Calculated properties

PbGe13Si2 [P3m1] was studied in HSE, where its near-Fermi-level density of states (DOS, window half-width ≈ 0.4 eV) equals 0.062 states/eV per atom.
Within r2SCAN+rVV10, Al2Ga5N4As3 [Imm2] is found to have a near-Fermi-level density of states (DOS, window half-width ≈ 0.4 eV) of 0.112 states/eV per atom.
Within r2SCAN+SOC, TiRhP [Pnma] (with the lattice vectors of ZrRhP) is found to have a near-Fermi-level density of states (DOS, window half-width ≈ 0.4 eV) of 0.437 states/eV per atom.
Within DFT-LDA, NpGa3 [P4/mmm] (remark: not the ground state) is found to have a near-Fermi-level density of states (DOS, window half-width ≈ 0.4 eV) of 1.822 states/eV per atom and a maximum atom-resolved spin moment of 3.284 μ_B. When NpGa3 (Pm-3m) is measured, the ordered moment is 1.5 μB (for Np, Mössbauer spectroscopy).
Within HSE, ZrRuSi [Pnma] (uniaxial strain ∥ [001]: -1.2%) is found to have a near-Fermi-level density of states (DOS, window half-width ≈ 0.4 eV) of 0.256 states/eV per atom.
Within HSE12, FePdSb [P4/nmm] (up-up-down-down spin configuration) is found to have a near-Fermi-level density of states (DOS, window half-width ≈ 0.4 eV) of 0.331 states/eV per atom and a maximum atom-resolved spin moment of 3.264 μ_B.
Within HSE, PtPdV6Si4 [Pm] (uniaxial strain ∥ [010]: -1%) is found to have a near-Fermi-level density of states (DOS, window half-width ≈ 0.4 eV) of 0.418 states/eV per atom, an E(ε) − E(0) of 0.660 meV atom⁻¹ and a uniaxial stress σ (positive in tension) of -1.468 GPa.
Ir2CoPtSi2 [P3m1] was studied in rev-vdW-DF2, where its near-Fermi-level density of states (DOS, window half-width ≈ 0.4 eV) equals 0.640 states/eV per atom, its spin polarisation of the electronic states near the Fermi level equals -32.07 % and its maximum atom-resolved spin moment equals 1.188 μ_B.